Calculated properties

In the lab, AlAs (zincblende, F-43m) shows an electron affinity of 3.5 eV (298 K). According to DFT-PBE, the (110) surface of AlAs (t_film = 10.1 Å) has an EA of 4.50 eV.
At the HSE03 level, the (110) surface of ordered Mg₀.₅Zn₀.₅O [No. 123] (t_film = 6.4 Å) shows an EA of 2.80 eV.
According to DFT-PBE, the (100) surface of HInO₂ [No. 31] (t_film = 9.9 Å) has an EA of 4.72 eV.
At the PBE0@PBE level, a sheet of InS [No. 194] (number of layers: 1) shows an EA of 3.92 eV.
According to DFT-PBEsol, the (110) surface of Ge₂N₂O [No. 36] (t_film = 9.8 Å) has an EA of 4.64 eV.
According to r2SCAN0, the (110) surface of zinc-blende AlP [No. 216] (t_film = 11.6 Å) has an EA of 3.99 eV.
At the DFT-PBE level, the (112̄0) surface of ScAlO₃ [No. 161] (t_film = 5.1 Å) shows an EA of 2.97 eV.
At the DFT-PBE level, the (100) surface of LaSi₂TaO₈ [No. 119] (t_film = 6.9 Å) shows an EA of 4.13 eV.
At the DFT (LDA) level, the (112̄0) surface of In₂GaAs₂Sb [No. 156] (t_film = 8.8 Å) shows an EA of 4.19 eV.
According to r2SCAN+rVV10, a sheet of ordered Sn₀.₅Ge₀.₅Se [No. 26] (N = 3 layers) (remark: doubtful) has an EA of 4.33 eV.
At the HSE06@PBE level, the (010) surface of AlAsN2O [Cc] (11.6 Å film) shows an EA of 3.66 eV.
According to HSEsol, Cd substituting for In in a sheet of InTe (1 in 18) (remark: doubtful) has an EA of 5.25 eV.
At the SCAN level, the (112̄0) surface of In₂AlSb₃ [No. 156] (t_film = 9.1 Å) shows an EA of 3.94 eV.
At the DFT-PBE level, the (001) surface of AgP₂ [No. 14] (t_film = 14.2 Å) shows an EA of 4.93 eV.
At the DFT-PBE level, the (010) surface of ordered Ge₂.₅Si₁.₅C [No. 8] (t_film = 3.7 Å) shows an EA of 4.30 eV.
At the DFT (LDA) level, a sheet of Sn2S3Se [Cm] (1 layer) (remark: doubtful) shows an EA of 5.30 eV.
At the DFT (LDA) level, a sheet of ordered InSe₀.₅S₀.₅ [No. 164] (N = 2 layers) shows an EA of 4.91 eV.
At the DFT-HSE06 level, a sheet of GeSb₂STe₃ [No. 160] (number of layers: 1) (remark: doubtful) shows an EA of 4.53 eV.
At the HSE06@PBE level, the (001) surface of HfZrO4 [P-421m] (6.4 Å film) shows an EA of 1.65 eV.
At the DFT-PBEsol level, the (112̄0) surface of Zn₂PI [No. 156] (t_film = 6.0 Å) shows an EA of 3.52 eV.
According to DFT-PBEsol, a sheet of ordered Mg₀.₅Zn₀.₅Br₂ has an EA of 3.57 eV.
Experimentally, Cu2O (cuprite, Pn-3m) has an electron affinity of 3.1 eV (300 K, approximate). At the DFT (LDA) level, the (111) surface of cuprite Cu₂O (t_film = 9.8 Å) shows an EA of 4.72 eV.
In experiments on SrTe (Fm-3m), the electron affinity is 2.4 eV (temperature dependence of conductivity and thermionic emission). At the vdW-DF level, the (110) surface of rock-salt SrTe (t_film = 11.7 Å) shows an EA of 2.16 eV.
According to DFT-r2SCAN, the (112̄0) surface of EuZn₂PAs [No. 156] (t_film = 4.1 Å) has an EA of 2.99 eV.
At the HSE06@PBE level, the (010) surface of In₂GaP₂As [No. 44] (t_film = 18.4 Å) shows an EA of 3.87 eV.
According to DFT-PBE, the (100) surface of SnPb₃Se₂Te₂ [No. 12] (t_film = 14.4 Å) has an EA of 3.59 eV.
At the HSE06@PBE level, the (010) surface of InGaAlAs₃ [No. 44] (t_film = 8.3 Å) shows an EA of 3.67 eV.
According to DFT (LDA), the (112̄0) surface of ordered Ga₀.₅Al₀.₅N [No. 156] (t_film = 7.9 Å) has an EA of 3.84 eV.
According to PBE+D3(BJ), the (11-20) surface of Mg5S3Se2 [R3m] (4.1 Å film) has an EA of 3.02 eV.
At the DFT-PBE level, the (112̄0) surface of MgSiN₂ [No. 156] (t_film = 6.2 Å) shows an EA of 3.13 eV.
According to DFT-r2SCAN, the (100) surface of AgO₄I [No. 121] (t_film = 5.2 Å) has an EA of 5.85 eV.
According to DFT-PBE, the (112̄0) surface of ordered AlP₀.₄As₀.₆ [No. 160] (t_film = 8.0 Å) has an EA of 4.26 eV.